formula & space group & case & method & remark & result & measured \\
\hline
AuBr & - & S replacing Br (S(Br)) in a sheet, 1/18 substitution & LDA & - & WF 5.1 eV & - \\
WTe2 & - & sheet & LDA & - & electron affinity χ 3.6 eV & - \\
WMoSi4 & C2/m & (100) surface, 12.1 Å film & PBE & - & WF 4.4 eV & - \\
MoSeTe & #164 & 2D slab, thickness of 2 layers & PBE+D3(BJ) & - & hole eff. mass (directional harmonic avg.) 0.751 m₀ & - \\
CoFeO₄ & #10 & 2D slab, thickness of 2 layers & LDA & - & density of states within about 0.2 eV of the Fermi energy 0.686 states/eV per atom; spin polarisation of the electronic states near the Fermi level -75.72 %; largest local magnetic moment (spin contribution) 1.809 μ_B & - \\
Sb₂Te₃ & #166 & 2D slab, thickness of 2 layers & r2SCAN & - & IP 4.7 eV & - \\
Ni₂CoSi₆(001) surface & #71 & film 17.0 angstroms in thickness & PBEsol & - & mean nearest-neighbour (NN) spacing 2.295 Å; geometric slab thickness excluding atomic radii 15.13 Å; shortest nearest-neighbor distance 2.244 Å & - \\
rock-salt ZrN(001) surface & #225 & film 4.6 angstroms in thickness & MACE-MPA-0 (machine-learned potential) & - & surface energy σ 1.3 J m⁻² & - \\
GaCoNa₂O₄ & #12 & - & r2SCAN+rVV10 & - & atomic volume 10 Å^3/atom & - \\
orthorhombic PtSi & - & neutral native Si interstitial (Siᵢ), Si-rich limit, 32-atom supercell & AM05 & doubtful: it includes the strain energy of another functional's geometry & formation energy E_f 4.3 eV & - \\
In₄TeSe₂S & #156 & neutral In monovacancy (V(In)) (site 3 of 4), 32 atoms per supercell & vdW-DF2 & doubtful & total spin moment ms of the cell 0.492 μ_B; largest local magnetic moment (spin contribution) 0.059 μ_B & - \\
Zn₂CdMgO₄(010) surface & #38 & film 8.0 angstroms in thickness & PBE & - & mean nearest-neighbour (NN) spacing 1.863 Å; geometric slab thickness excluding atomic radii 8.143 Å; shortest nearest-neighbor distance 1.773 Å & - \\
galena (PbS) & Fm-3m & (001) surface, 5.9 Å film & r2SCAN & - & electron affinity χ 2.5 eV & PbS (Fm-3m): electron affinity 4.6 eV (300 K) \\
MnFePtNi & P4mm & neutral Ni vacancy, 32-atom cell & PBEsol & - & mean outward displacement of first-shell atoms from the defect site -0.021 Å; maximum displacement of a host atom from its unrelaxed position 0.103 Å & - \\
NiAs2 & - & (001) film, about 9 Å thick, with Fe for the outermost Ni & PBEsol & - & mean nearest-neighbour (NN) spacing 2.273 Å; distance between the outermost atomic planes 6.792 Å; shortest interatomic distance between a substituted site and the remainder of the film 2.235 Å & - \\
3R-MoSe2 & R3m & sheet, 3 layers & LDA & - & cleaving energy 0.3 J m⁻² & - \\
zinc-blende AlAs & - & Si replacing As (Si(As)), 1/27 substitution & LDA & doubtful: it includes the strain energy of another functional's geometry & energy of substitution 2.2 eV & - \\
Ni2Cu3 & C2/m & (001) surface, 5.3 Å film & PBEsol & - & mean nearest-neighbour (NN) spacing 2.406 Å; geometric slab thickness excluding atomic radii 4.062 Å; shortest nearest-neighbor distance 2.404 Å & - \\
VGaC₂ & #160 & W replacing vanadium (W(V)), 1/7 substitution & PET-OMat-S (machine-learned potential) & - & energy of substitution 0.1 eV & - \\
Ag₂Cu₂SO & #35 & - & PBE & - & mean interatomic distance between copper and its 2 nearest neighbouring atoms 1.980 Å & - \\
GaIn₂K & #216 & - & MACE-MPA-0 (machine-learned potential) & - & atomic volume 28 Å^3/atom & - \\
rutile TiO2 & P42/mnm & (100) surface, 11.5 Å film & PBE & - & IP 7.6 eV & TiO2 (P42/mnm): ionisation energy 8.2 eV ((110) face) \\
FeSi-type CrSi & - & - & PET-OMat-S (machine-learned potential) & - & atomic volume 12 Å^3/atom & volume 12.33 Å³/atom (diffraction) \\
Te & Cmmm & (100) surface, 9.0 Å film & LDA & doubtful & WF 4.9 eV & Te (P3121): work function 4.95 eV \\
NbTiP₂(100) surface & #44 & film 5.0 angstroms in thickness & PBE & - & mean nearest-neighbour (NN) spacing 2.411 Å; geometric slab thickness excluding atomic radii 3.421 Å; shortest nearest-neighbor distance 2.268 Å & - \\
PbSi₄C₅ & #82 & neutral C monovacancy (V(C)) (4-fold site), 30-atom supercell, referenced to the pure elements & LDA & doubtful: it includes the strain energy of another functional's geometry & formation energy E_f 4.8 eV & - \\
orthorhombic perovskite HfSrO₃ & #62 & neutral Sr monovacancy (V(Sr)), 40-atom supercell, referenced to the pure elements & r2SCAN+D3(BJ)-ATM & doubtful: it includes the strain energy of another functional's geometry & formation energy E_f 10.0 eV & - \\
GeSi₂N₄(010) surface & #11 & film 4.4 angstroms in thickness & PBEsol & - & IP 6.0 eV & - \\
Ga₃Te₂Se & - & neutral Ga monovacancy (V(Ga)) (site 6 of 6) in a sheet, 36 atoms per supercell & PBEsol & doubtful & total spin moment ms of the cell 0.990 μ_B; largest local magnetic moment (spin contribution) 0.126 μ_B & - \\
B19 MoIr & Pmma & (001) surface, 14.4 Å film & r2SCAN & - & mean nearest-neighbour (NN) spacing 2.702 Å; geometric slab thickness excluding atomic radii 12.60 Å; shortest nearest-neighbor distance 2.681 Å & - \\
AlFeP2S6 & - & sheet & LAK & - & largest local magnetic moment (spin contribution) 2.988 μ_B & - \\
Pt3NiS4 & Pmmm & (110) surface, 14.9 Å film & PBE & - & IP 5.4 eV & - \\